First-principles data

## HfP (hafnium phosphide) in P-6m2
r²SCAN+rVV10 results
maximum magnetic moment on an individual atom: 0.29 μB
magnetization: 0.24 T
abs((N_↑ − N_↓)/(N_↑ + N_↓)) at E<sub>F</sub>: 5 %
magnetic energy difference ΔE = E<sub>other</sub> − E<sub>FM</sub> (lowest-energy other order): 8 meV per magnetic atom

## Hf-Co-Sn compound HfCoSn in P-62m
r²SCAN results
maximum magnetic moment on an individual atom: 1.24 μB
magnetization: 0.00 T
abs((N_↑ − N_↓)/(N_↑ + N_↓)) at E<sub>F</sub>: 0.00 %
magnetic energy difference ΔE = E<sub>other</sub> − E<sub>FM</sub> (lowest-energy other order): -73 meV per magnetic atom

## CoNb4Se8 in P63/mmc
r²SCAN results
maximum magnetic moment on an individual atom: 2.09 μB
magnetization: 0.00 T
abs((N_↑ − N_↓)/(N_↑ + N_↓)) at E<sub>F</sub>: 0.00 %
magnetic energy difference ΔE = E<sub>other</sub> − E<sub>FM</sub> (lowest-energy other order): -32 meV per magnetic atom
experiment: ordered moment 1.374 μB (2x2 ordered Co-intercalated 2H-NbSe2, for Co, 5.6 K, single crystal neutron diffraction)

## cubic TiEuO<sub>3</sub>
r²SCAN results
remark: the magnetic order is undecided
maximum magnetic moment on an individual atom: 6.68 μB
magnetization: 0.00 T
abs((N_↑ − N_↓)/(N_↑ + N_↓)) at E<sub>F</sub>: 0.00 %
magnetic energy difference ΔE = E<sub>other</sub> − E<sub>FM</sub> (lowest-energy other order): -4 meV per magnetic atom
experiment: TiEuO3 (I4/mcm): saturation moment per atom 1.386 μB (powder, in a saturating field, 1.3 K, saturation magnetisation above 1.4 T)

## Co-Zn compound Co<sub>4</sub>Zn in I4/m
r²SCAN results
maximum magnetic moment on an individual atom: 1.86 μB
magnetization: 1.44 T
abs((N_↑ − N_↓)/(N_↑ + N_↓)) at E<sub>F</sub>: 54 %
magnetic energy difference ΔE = E<sub>other</sub> − E<sub>FM</sub> (lowest-energy other order): 160 meV per magnetic atom

## Bi<sub>2</sub>FeGaO<sub>6</sub> (bismuth iron gallium oxide) in P1
r²SCAN results
maximum magnetic moment on an individual atom: 3.65 μB
magnetization: 0.00 T
magnetic energy difference ΔE = E<sub>other</sub> − E<sub>FM</sub> (lowest-energy other order): -105 meV per magnetic atom

## Gd-Pd-Al compound Gd<sub>3</sub>Pd<sub>6</sub>Al<sub>2</sub> in Im-3m
r²SCAN results
maximum magnetic moment on an individual atom: 7.16 μB
magnetization: 1.24 T
abs((N_↑ − N_↓)/(N_↑ + N_↓)) at E<sub>F</sub>: 11 %
magnetic energy difference ΔE = E<sub>other</sub> − E<sub>FM</sub> (lowest-energy other order): 18 meV per magnetic atom

## MnPd<sub>3</sub>Te<sub>8</sub> (manganese palladium telluride) in C2/m
r²SCAN+rVV10 results
remark: the magnetic order is undecided
maximum magnetic moment on an individual atom: 3.72 μB
magnetization: 0.00 T
abs((N_↑ − N_↓)/(N_↑ + N_↓)) at E<sub>F</sub>: 0.00 %
magnetic energy difference ΔE = E<sub>other</sub> − E<sub>FM</sub> (lowest-energy other order): -2 meV per magnetic atom

## CuAl<sub>31</sub>O<sub>48</sub> (copper aluminum oxide) in R3
r²SCAN results
remark: the magnetic order is undecided
maximum magnetic moment on an individual atom: 1.04 μB
magnetization: 0.03 T
magnetic energy difference ΔE = E<sub>other</sub> − E<sub>FM</sub> (lowest-energy other order): 0.0 meV per magnetic atom

## Fe-Co-Ga compound FeCoGa<sub>2</sub> in P4/mmm
OFR2 results
maximum magnetic moment on an individual atom: 0.53 μB
magnetization: 0.06 T
abs((N_↑ − N_↓)/(N_↑ + N_↓)) at E<sub>F</sub>: 56 %

## Pu-In compound PuIn<sub>5</sub> in Cmmm
r²SCAN results
maximum magnetic moment on an individual atom: 5.38 μB
magnetization: 0.00 T
abs((N_↑ − N_↓)/(N_↑ + N_↓)) at E<sub>F</sub>: 0.00 %
magnetic energy difference ΔE = E<sub>other</sub> − E<sub>FM</sub> (lowest-energy other order): -46 meV per magnetic atom

## Ba<sub>2</sub>NiUO<sub>6</sub> (barium nickel uranium oxide) in Fm-3m
r²SCAN+U results
remark: the magnetic order is undecided
maximum magnetic moment on an individual atom: 1.69 μB
magnetization: 0.16 T
magnetic energy difference ΔE = E<sub>other</sub> − E<sub>FM</sub> (lowest-energy other order): 0.0 meV per magnetic atom